Calculated properties

According to PW91, BaSrTi2S6 [P-6m2] has an average DOS within approximately ±0.2 eV of the Fermi level of 0.221 states/eV per atom.
At the r2SCAN+rVV10 level, TlBiMo₂O₆ [Pmm2, no. 25] (under biaxial strain of +3% in the (100) plane, other dimensions fixed) (remark: doubtful) shows a strain energy of 28.46 meV per atom.
At the LDA (VWN) level, GeInSb₃S₇ [P3m1, no. 156] shows a directional harmonic mean hole mass ⟨1/mh*⟩⁻¹ of 0.852 m_0.
At the GGA-PBE level, a sheet of VReS4 (+4.5% uniaxial strain along a shortest lattice vector) shows a calculated energy band gap of 0.8 eV.
According to GGA-PBEsol, MoNi₃Ge₂Si₂ [Pm, no. 6] has an average DOS within approximately ±0.2 eV of the Fermi level of 0.475 states/eV per atom.
At the PW91 level, MoSiC₂ [P6₃mc, no. 186] (under biaxial strain of +2% in the (0001) plane, other dimensions fixed) shows a strain energy of 14.10 meV per atom and a mean in-plane stress σ∥ (positive = tensile) of 9.337 GPa.
When Bi (R-3m) is measured, the volume is 35.38 Å³/atom (diffraction). According to CHGNet 0.3.0 (machine-learned potential), Bi [Im-3m] has a volume per atom of 32 Å³ per atom.
At the GGA-PBEsol level, GeSi2N4 [Pm] (+1.5% uniaxial strain along [100]) shows a volume per atom of 11 Å³ per atom.
According to MACE-MPA-0 (machine-learned potential), HfTaMoSi₆ [P2, no. 3] has a lowest optical-branch frequency at the BZ center (negative for an imaginary mode) of 113.4 cm⁻¹.
At the EAM (force field) level, Au₃Pd₂Cu₂Al₂ [P3m1, no. 156] shows a volume per atom of 16 Å³ per atom.
At the GGA-PBE level, ordered Ga₀.₇₅Al₀.₂₅As [P3m1, no. 156] shows an incompressibility of 62 GPa.
At the MACE-MPA-0 (machine-learned potential) level, CrTi₅ZrN₇ [I4mm, no. 107] (sheared by +3.6% between the [001] and [100] axes) shows a strain energy of 3.776 meV per atom and a τ of 3.411 GPa.
At the GGA-PBEsol level, Sr₂Cl₂BrI [R3m, no. 160] ((0001)-plane biaxial strain: +3.6%) (remark: doubtful) shows a directional harmonic mean hole mass ⟨1/mh*⟩⁻¹ of 1.603 m_0.
According to GGA-PBE, Li₄AgCl₅ [Immm, no. 71] has an electron effective mass m* of 0.58 m_0.
According to DFT-LDA, CsRbGe₂Br₆ [Pm, no. 6] has a volume per atom of 32 Å³ per atom.
According to GGA-PBE, TaNbS8 [P422] has a lowest optical-branch frequency at the BZ center (negative for an imaginary mode) of 141.7 cm⁻¹.
According to GGA-PBEsol, CaPb₂Zr₃O₉ [Amm2, no. 38] (ε_[010] = +1%, uniaxial) has an a-axis lattice constant of 12.27 angstrom, a lattice parameter b of 5.876 angstrom, a c-axis lattice parameter of 5.973 angstrom, a D_calc of 6.725 g cm⁻³, a mean nearest-neighbour (NN) spacing of 2.083 angstrom and a shortest Pb nearest-neighbour distance of 2.330 angstrom.
At the TPSS level, TaSi₄C₅ [R3m, no. 160] shows an average DOS within approximately ±0.2 eV of the Fermi level of 0.263 states/eV per atom.
At the WC level, NiCu [Cmmm, no. 65] (3 GPa) shows a calculated energy band gap of 0.0 eV.
As measured, LiCH3O3 (Pna21) has a = 9.986, b = 6.488, c = 4.852 Å (single crystal, 290 K, single-crystal X-ray diffraction, on the paper's own axes). At the r2SCAN+D3(BJ) level, LiCH3O3 [Pna21] (at 2 GPa) shows a c-axis lattice parameter of 4.719 angstrom, a D_calc of 1.705 g cm⁻³, a mean nearest-neighbour (NN) spacing of 1.193 angstrom, a shortest O nearest-neighbour distance of 0.983 angstrom, a first-shell O bond distance (max.) of 1.258 angstrom and a ΔV/V of -7.541 %.
At the DFT-LDA level, Cd₅ZnS₃Se₃ [P3m1, no. 156] ((0001)-plane biaxial strain: +1%) shows a volume per atom of 25 Å³ per atom.
At the GGA-PBEsol level, ordered Hf₀.₇₅Ti₀.₂₅O₂ [Pmmm, no. 47] shows a ΔHf of -3.4 eV per atom.
At the GFN1-xTB (tight binding) level, In4P3As [Amm2] (+2% uniaxial strain along [001]) shows a volume per atom of 27 Å³ per atom.
At the GGA-PBE level, Mn₆IrPd [P6̄m2, no. 187] (remark: doubtful) shows a D_calc of 11.03 g cm⁻³, a mean nearest-neighbour (NN) spacing of 2.437 angstrom, an a-axis lattice constant of 5.200 angstrom, a c-axis lattice parameter of 4.039 angstrom and a ⟨d⟩ from the Pd site to its 12 NNs of 2.598 angstrom.